Task: estimate the HSE06 with spin-orbit coupling result for C-type Y$_{2}$O$_{3}$ (r2SCAN-optimized structure).
Answer: computed least direct gap 5.67 eV
When Y2O3 (Ia-3) is measured, the band gap is 5.6 eV (approximate).

Task: estimate the LAK result for hexagonal Ce$_{2}$O$_{3}$ (after r2SCAN+U structural relaxation).
Answer: computed least direct gap 0.84 eV
As measured, Ce2O3 (P-3m1) has a band gap of 2.4 eV.

Q: What does PBEsol-1/2 give for Cs$_{2}$CdGe$_{3}$Se$_{8}$ (P2$_{1}$2$_{1}$2$_{1}$, no. 19) (using the r2SCAN-rVV10 relaxed structure)?
A: The computed least direct gap is 2.10 eV.
Measurements on it find a band gap of 2.49 eV (orthorhombic).

Task: estimate the B3LYP result for Ti4O7 (P-1) (on the r2SCAN+U structure).
Answer: computed least direct gap 1.53 eV

Task: estimate the HSE06 result for EuMg$_{2}$Sb$_{2}$ (P$\bar{3}$m1, no. 164).
Answer: computed least direct gap 1.84 eV

Q: What does r2SCAN+D3 give for CdSiO$_{3}$ (P2$_{1}$/c, no. 14)?
A: The computed least direct gap is 3.41 eV.
In the lab, it shows a band gap of 5.1 eV (powder, 10 K, synchrotron UV-VUV luminescence excitation edge).

Q: What does revPBE+D3 give for CsLaP$_{4}$O$_{12}$ (P2$_{1}$, no. 4)?
A: The computed least direct gap is 5.20 eV.

Q: What does rVV10 give for Bi$_{3}$O$_{4}$Cl (C2/c, no. 15)?
A: The computed least direct gap is 1.41 eV.

Q: What does HSE06+D3 give for rock-salt CaTe (Fm-3m)?
A: The computed least direct gap is 3.43 eV.

Task: estimate the HSE06 result for RuIn$_{3}$ (P4$_{2}$/mnm, no. 136).
Answer: computed least direct gap 1.08 eV

Q: What does PBEsol give for Ba$_{2}$ZnWO$_{6}$ (Fm$\bar{3}$m, no. 225)?
A: The computed least direct gap is 3.15 eV.

Q: What does G₀W₀@HSE06 give for cubic SrF$_{2}$ (r2SCAN-optimized structure)?
A: The computed least direct gap is 11.78 eV.

Task: estimate the LAK result for siderite (FeCO$_{3}$).
Answer: computed least direct gap 1.22 eV

Q: What does HSE06 with spin-orbit coupling give for beta-SrCN$_{2}$ (r2SCAN-optimized structure)?
A: The computed least direct gap is 5.36 eV.

Task: estimate the G₀W₀@r2SCAN, plus r2SCAN's shift by spin-orbit coupling result for NaCl-type LiBr (r2SCAN-optimized structure).
Answer: computed least direct gap 7.59 eV
Experimentally, it has a band gap of 7.9 eV.

Task: estimate the r2SCAN0 result for Mg$_{10}$Si$_{3}$O$_{14}$(OH)$_{4}$ (Pnn2, no. 34).
Answer: computed least direct gap 8.59 eV

Task: estimate the r2SCAN+D3 result for K$_{2}$AgIn$_{3}$Se$_{6}$ (C2/c, no. 15).
Answer: computed least direct gap 1.62 eV

Q: What does HSE06+D3 give for bytízite (Cu$_{3}$SbSe$_{3}$)?
A: The computed least direct gap is 1.67 eV.

Task: estimate the r2SCAN0 result for hexagonal La$_{2}$O$_{2}$S (r2SCAN-optimized structure).
Answer: computed least direct gap 5.34 eV

Q: What does G₀W₀@PBE give for Na$_{2}$CdGe$_{2}$S$_{6}$ (Cc, no. 9) (r2SCAN-optimized structure)?
A: The computed least direct gap is 3.77 eV.

Q: What does HSE06+D3 give for AgBiP$_{2}$Se$_{6}$ (R$\bar{3}$, no. 148)?
A: The computed least direct gap is 2.07 eV.
As measured, AgBiP2Se6 (R-3) has a smallest direct gap of 1.67 eV (at 20 K, by thermoreflectance, on a thin flake).

Q: What does HSE06 give for chalcopyrite CuAlS2 (I-42d)?
A: The computed least direct gap is 3.15 eV.
When it is measured, the band gap is 3.5 eV (chalcopyrite, direct).

Task: estimate the SCAN result for Li2In2SiSe6 (Cc).
Answer: computed least direct gap 1.93 eV
In the lab, Li2In2SiSe6 (Cc) shows an optical gap of 2.54 eV (at an unstated temperature).

Q: What does HSE06 with spin-orbit coupling give for In$_{2}$BP$_{3}$O$_{12}$ (P6$_{3}$/m, no. 176) (r2SCAN-optimized structure)?
A: The computed least direct gap is 6.05 eV.

Task: estimate the optB88-vdW result for LiBO$_{2}$ (P2$_{1}$/c, no. 14).
Answer: computed least direct gap 5.69 eV
In experiments on LiBO2 (P21/c), the optical gap is 7.56 eV (vacuum-UV transmission cutoff).

Q: What does HLE17 give for Ba$_{3}$Ta$_{2}$Se$_{9}$ (P2$_{1}$/c, no. 14) (using the r2SCAN-rVV10 relaxed structure)?
A: The computed least direct gap is 1.47 eV.
In experiments on it, the band gap is 1.6 eV (monoclinic Ba3TM2Se9 type, powder, 298 K, UV-vis diffuse reflectance).

Task: estimate the mBJ result for InAlP$_{2}$ (I$\bar{4}$2d, no. 122) (r2SCAN-optimized structure).
Answer: computed least direct gap 2.43 eV
Experiment gives In0.5Al0.5P (zincblende random alloy, F-43m) a smallest direct gap of 2.6 eV (film, low-temperature optical absorption).

Task: estimate the G₀W₀@HSE06 result for RbBiGeS$_{4}$ (P2$_{1}$/c, no. 14) (using the r2SCAN-rVV10 relaxed structure).
Answer: computed least direct gap 3.25 eV

Task: estimate the HSE06 result for phenacite-type Li$_{2}$WO$_{4}$.
Answer: computed least direct gap 6.95 eV

Q: What does PBE+D3 give for CsYHgSe3 (Cmcm)?
A: The computed least direct gap is 1.43 eV.
As measured, it has an optical gap of 2.54 eV (orthorhombic, single crystal, (001) face).

Task: estimate the r2SCANh result for Ca$_{3}$Fe$_{2}$Si$_{3}$O$_{12}$ (Ia$\bar{3}$d, no. 230).
Answer: computed least direct gap 3.42 eV

Q: What does r2SCANh give for demicheleite-(Cl) (BiSCl) (Pnma, no. 62) (using the r2SCAN-rVV10 relaxed structure)?
A: The computed least direct gap is 2.75 eV.
Experiment gives it a band gap of 1.89 eV (SbSI type).